Simulation summary

DFT-PBEsol predicts that TiZn in P4/mmm, tetragonal has a volume per atom of 14.8 Å³ per atom.

DFT-r2SCAN predicts that Cs<sub>2</sub>CaI<sub>4</sub> in I4/mmm, tetragonal ((001) plane strained biaxially by -0.8%) has a unit-cell parameter a of 6.081 Å, a c lattice constant of 19.38 Å, a theoretical density of 3.771 g/cm^3, an average nearest-neighbor distance of 3.294 Å, a shortest bond length from Ca to its first coordination sphere of 3.040 Å and a maximum distance from Ca to its first-shell neighbors of 3.136 Å.

BEEF-vdW predicts that Mg<sub>2</sub>Nb<sub>2</sub>IBr<sub>7</sub> in Cm, monoclinic has a near-Fermi-level density of states (DOS, window half-width ≈ 0.4 eV) of 0.453 states/eV per atom.

DFT-r2SCAN gives VNbO<sub>4</sub> in Cmm2, orthorhombic a unit-cell parameter a of 6.547 Å, a lattice parameter b of 6.688 Å, a c lattice constant of 3.028 Å, a theoretical density of 5.207 g/cm^3, an average nearest-neighbor distance of 1.938 Å and a V–neighbour distance averaged over the 6 closest atoms of 2.008 Å.

PET-OMat-S (machine-learned potential) gives ZrCo<sub>2</sub>Zn in Fm-3m, cubic (remark: without LO-TO splitting) a highest-frequency Γ mode without LO–TO splitting of 222 cm^-1.

DFT-HSE06 predicts that ScTiAg2 in Pmma (remark: doubtful) has a formation energy of -0.09 eV/atom.

DFT-PBEsol predicts that B2 RhGa has a volume per atom of 13.5 Å³ per atom. Measurements on RhGa (Pm-3m) find a volume of 13.55 Å³/atom (diffraction).

PET-OMat-S (machine-learned potential) predicts that InGa<sub>2</sub>SbAs<sub>2</sub> in Cm, monoclinic has a formation energy of -0.23 eV/atom.

DFT-HSE06 predicts that Ga<sub>2</sub>AlBN<sub>4</sub> in P-42m, tetragonal (under +0.75% shear between [100] and [001]) has a theoretical smallest valence-to-conduction band gap at the same k-point of 4.277 eV.

PET-MAD-S 1.6+D3(BJ) (machine-learned potential) gives Sc2Cl2I3Br in P1 a K<sub>0</sub> of 12 GPa.

SOGGA predicts that Ba<sub>3</sub>MgO in Pm-3m, cubic ((001) plane strained biaxially by -1%) has a frequency of the lowest Γ-point optical mode (negative values denote imaginary frequencies) of 36.75 cm^-1.

rMS-RPBEl gives Zn<sub>2</sub>InN in P6<sub>3</sub>/mmc, hexagonal a volume per atom of 15.5 Å³ per atom.

r2SCAN50 gives PbHg<sub>3</sub>Te<sub>4</sub> in P-43m, cubic a volume per atom of 37.2 Å³ per atom.

DFT-PBEsol predicts that Mg4LaSi3 in P4/mmm has a volume per atom of 21.0 Å³ per atom.

GW (G0W0@PBE) predicts that Li<sub>2</sub>O in Fm-3m, cubic (uniaxial strain ε = +4.5% along [111]) has a theoretical band gap of 7.20 eV. In experiments on unstrained Li2O (Fm-3m), the optical gap is 6.6 eV (optical absorption).

rMS-RPBEl predicts that Gd<sub>3</sub>ScO in Pm-3m, cubic ((001) plane strained biaxially by -1.2%) (remark: not the ground state) has a net magnetization of 4.44 μB/atom.

rVV10 gives GeBi<sub>2</sub>Te<sub>4</sub> in R-3m, rhombohedral a volume per atom of 33.9 Å³ per atom. In experiments on it, the volume is 29.61 Å³/atom (diffraction).

DFT-PBEsol predicts that SrCuN in P42/mmc has a theoretical band gap of 0.00 eV.

DFT-HSE06 gives Li3PTeSe3 in Cm (remark: without LO-TO splitting) a highest-frequency Γ mode without LO–TO splitting of 439 cm^-1.

PET-OMAD-S (machine-learned potential) predicts that ZrV<sub>3</sub>CN<sub>3</sub> in Amm2, orthorhombic has a formation energy of -1.15 eV/atom.

DFT-HSE06 gives Ac4Se3STe2 in Cm (+1% uniaxial strain along [010], other dimensions held) a theoretical band gap of 2.69 eV.

r2SCAN+SOC gives LaRh<sub>2</sub>Zn<sub>4</sub> in I4/mmm, tetragonal a volume per atom of 16.3 Å³ per atom.

rVV10 gives Ge<sub>3</sub>S<sub>4</sub>Se<sub>2</sub> in P3m1, trigonal a near-Fermi-level density of states (DOS, window half-width ≈ 0.2 eV) of 0.203 states/eV per atom.

DFT-PBEsol gives Ti<sub>4</sub>Pt<sub>4</sub>Ge<sub>3</sub>Si in Pmm2, orthorhombic a K<sub>0</sub> of 170 GPa.